{"formula": "ordered W0.5Mo0.5SeTe", "sg": "P-6m2", "xc": "HSE06@PBE", "calculated energy gap [eV]": 1.0}
{"formula": "ordered Ba0.5Sr0.5HfO3", "sg": "P4/mmm", "xc": "PBE0@PBE", "calculated direct band gap [eV]": 6.410}
{"formula": "Ru2PdIrSi2", "sg": "P-6m2", "case": "on the lattice of Ru2PdNiSi2", "xc": "SCAN", "density of states within about 0.2 eV of the Fermi energy [states/eV per atom]": 0.704}
{"formula": "2H-WS2", "sg": "P6_3/mmc", "xc": "GFN1-xTB (tight binding)", "remark": "doubtful: it relaxed to a cell whose proportions differ from the given one's by over 8%", "calculated direct band gap [eV]": 2.151, "measured": "smallest direct gap 1.97 eV (spectroscopic ellipsometry)"}
{"formula": "NaYBi6", "sg": "P4/mmm", "case": "at p = 3 GPa", "xc": "PBEsol", "ΔV/V0 [%]": -4.965}
{"formula": "HfWN2", "sg": "P-3m1", "xc": "SCAN", "density of states within about 0.2 eV of the Fermi energy [states/eV per atom]": 0.201}
{"formula": "AsIn3O6", "sg": "R3", "xc": "PBEsol", "average electron effective mass [m_e]": 2.92}
{"formula": "In4Se3S", "sg": "R3m", "xc": "PET-OMat-S+D3(BJ) (machine-learned potential)", "C44 [GPa]": 6.53, "Voigt-Reuss-Hill Poisson ratio ν_VRH": 0.286}
{"formula": "ZrTaC2", "sg": "R-3m", "xc": "revTPSS", "density of states within about 0.2 eV of the Fermi energy [states/eV per atom]": 0.284, "⟨vF⟩ [10⁵ m/s]": 7.255}
{"formula": "ordered In0.5Al0.5N", "sg": "P3m1", "case": "+0.75% uniaxial deformation along [1-100]", "xc": "PBEsol", "remark": "doubtful", "static εr": 11}
{"formula": "Cd3S2Se", "sg": "P3m1", "xc": "PW91", "remark": "doubtful: it includes the strain energy of another functional's geometry", "enthalpy of formation [eV/atom]": -0.7}
{"formula": "Li2InSb", "sg": "P4/mmm", "case": "(001) biaxial strain, ε = +0.8%", "xc": "PBEsol", "length of lattice vector a [Å]": 3.390}